First-principles data

Task: estimate the r2SCAN meta-GGA result for skutterudite NiP$_3$.
Answer: root mean square Fermi velocity 2.88 10⁵ m/s

Q: What does HSE06 hybrid DFT give for CaPbTi$_2$O$_6$ [Amm2]?
A: The theoretical minimum direct band gap is 3.71 eV.

Task: estimate the r²SCAN+rVV10 with independent particles and HSE06's gap result for NbOBr$_2$ [C2] (gap: HSE06, wavelength: 589, thickness: 500).
Answer: high-frequency dielectric constant ε$_∞$ in the independent-particle approximation 5.64

Task: estimate the r²SCAN, of the electrons alone, at long wavelengths result for K$_2$GeO$_2$S [C2/m].
Answer: optical refractive index 1.682 and Δn 0.180

Q: What does r2SCAN meta-GGA give for CaCu$_2$Si$_2$ [I4/mmm]?
A: The smallest principal plasma frequency is 5.58 eV, the free-carrier plasma frequency along the direction where it is highest is 6.66 eV, the root mean square Fermi velocity is 8.73 10⁵ m/s, the resistivity × mean free path (ρλ) is 12.3 10⁻¹⁶ Ω m², the ρλ along the best axis is 9.9 10⁻¹⁶ Ω m² and the ρλ along the worst axis is 13.9 10⁻¹⁶ Ω m².

Task: estimate the r²SCAN+rVV10 result for Ca(OH)I [P6$_3$mc].
Answer: magnetic moment per atom 0.00 μB/atom

Task: estimate the DFT (PBEsol) result for La$_2$Ru$_2$I [P6$_3$/mmc].
Answer: formation energy per atom -0.55 eV atom⁻¹

Q: What does r2SCAN meta-GGA give for NaNbO3 [R3c]?
A: The mean atomic volume is 11.9 A^3/atom.
In experiments on it, the volume is 11.93 Å³/atom (84 K, diffraction).

Q: What does PBEsol, at 300 K with vibrations give for TaPdPt2 [P21/m]?
A: The finite-temperature volume V at room temperature (DFT-PBEsol, vibrations included) is 15.31 A^3/atom.

Q: What does a learned potential, on a structure that the potential relaxed and DFT didn't give for Ba$_3$GeTeF$_5$ [P$\bar{3}$m1]?
A: The MLIP-relaxed volume (no DFT relaxation) is 23.10 A^3/atom, the formation energy from a machine-learning potential on its own relaxed structure without DFT relaxation is -3.281 eV atom⁻¹ and the energy relative to competing phases from a machine-learning potential, on a geometry optimized with the potential but not with DFT is 93 meV atom⁻¹.

Task: estimate the r2SCAN meta-GGA result for K2PdI4 [P4/mmm].
Answer: formation energy per atom -1.08 eV atom⁻¹

Q: What does r²SCAN+rVV10 give for Ge$_2$SeBr$_2$ [R$\bar{3}$m]?
A: The formation energy per atom is -0.38 eV atom⁻¹.